Simulation summary

Zn<sub>3</sub>CdSeTe<sub>3</sub> in Pmm2, orthorhombic / RPBE / CBM effective mass 0.07 m_e
8H-ZnS in P63mc / LDA / mean atomic volume 19.0 Å^3/atom; vs experiment: volume 19.71 Å³/atom (8-layer polytype, diffraction)
Co<sub>2</sub>CuCa<sub>2</sub>O<sub>5</sub> in C2, monoclinic / PBE+U / net magnetic moment μ 0.59 μB/atom
Nb<sub>2</sub>TiHf<sub>2</sub>N<sub>5</sub> in Immm, orthorhombic, ε<sub>biax</sub> = +0.75% in the (010) plane / GGA-PBEsol / length of lattice vector a 3.133 angstrom / b 4.385 angstrom / length of lattice vector c 15.64 angstrom / theoretical density 10.21 g/cm³ / mean nearest-neighbor separation 2.181 angstrom / minimum first-shell coordination distance d<sub>min</sub> of Ti 2.159 angstrom
ordered Zn<sub>0.5</sub>Cd<sub>0.5</sub>Te in P-4m2, tetragonal / GGA-PBEsol (remark: doubtful) / mean atomic volume 30.7 Å^3/atom
NbTa<sub>2</sub>K<sub>3</sub>S<sub>9</sub> in P4/mmm, tetragonal / GGA-PBEsol / computed energy gap 0.00 eV
CrPdO<sub>2</sub> in C2/m, monoclinic, uniaxially strained by +3% along [010], zero transverse strain / MACE-MPA-0 (machine-learned potential) / strain energy per atom 7.570 meV per atom / uniaxial stress σ (positive in tension) 6.706 GPa
Pt<sub>3</sub>FeZr<sub>2</sub> in R-3m, rhombohedral, shear strain of +3.6% between the [0001] and [1-100] directions / GGA-PBEsol / D(E) averaged from about 0.2 eV below to about 0.2 eV above E<sub>F</sub> 1.005 states/eV per atom / near-E<sub>F</sub> spin polarization -39.81 % / maximum local spin moment 2.316 Bohr magnetons / strain energy per atom 4.694 meV per atom / tangential stress 2.713 GPa
YMg<sub>2</sub>SbO<sub>2</sub> in I4/mmm, tetragonal, under 4 GPa / r²SCAN / length of lattice vector a 4.083 angstrom / length of lattice vector c 11.37 angstrom / theoretical density 5.102 g/cm³ / mean nearest-neighbor separation 2.273 angstrom / avg. NN distance at the Y site (2 neighbors) 2.323 angstrom
NbMo2S3Se3 in P3m1 / LDA / D(E) averaged from about 0.2 eV below to about 0.2 eV above E<sub>F</sub> 0.287 states/eV per atom
cristobalite-type boron arsenate, ε<sub>biax</sub> = +1% in the (110) plane / HSE06@PBE / computed energy gap 6.48 eV
CuSn<sub>2</sub>CdO<sub>4</sub> in Pmm2, orthorhombic, under 6 GPa / r2SCAN+D3(BJ) / mean atomic volume 14.2 Å^3/atom
Zn<sub>4</sub>Mn<sub>3</sub>Mo in P4/mmm, tetragonal / PET-OMat-S (machine-learned potential) (remark: without LO-TO splitting) / highest phonon wavenumber at q = 0 (without LO–TO splitting) 261 cm⁻¹
GaSBr in Pmmn / vdW-DF-C09 (remark: doubtful) / reciprocal of the direction-averaged inverse hole effective mass 0.665 m_e
AlRbPBr in Cc, monoclinic / GGA-PBEsol / minimum first-shell coordination distance d<sub>min</sub> of Rb 3.492 angstrom / maximum first-shell Rb–neighbour separation r<sub>max</sub> 3.845 angstrom
Mo<sub>4</sub>Ti<sub>3</sub>ZrSi<sub>8</sub> in C2, monoclinic, -2.25% [100] uniaxial strain / r²SCAN / D(E) averaged from about 0.4 eV below to about 0.4 eV above E<sub>F</sub> 0.545 states/eV per atom